crystal & space group & system & method & result & measured \\
\hline
AlFeBi₂O₆ & R3 & (0001) in-plane biaxial strain of -0.75% & DFT-PBE & largest atomic spin magnetic moment 3.958 μB; strain energy 1.576 meV atom⁻¹; half-trace of the in-plane stress tensor (compression negative) -2.444 GPa & - \\
cubic hafnium oxide & - & - & GW (G0W0 from PBE) & calculated Eg (direct) 5.317 eV & HfO2 (monoclinic, P21/c): smallest direct gap 5.61 eV (powder, 300 K, diffuse reflectance) \\
In₂CdGeO₆ & P-6m2 & - & DFT-PBEsol & DOS near EF (about ±0.2 eV) 0.089 states/eV per atom & - \\
SnHfNO & R3m & - & DFT (LDA) & DOS near EF (about ±0.2 eV) 0.123 states/eV per atom & - \\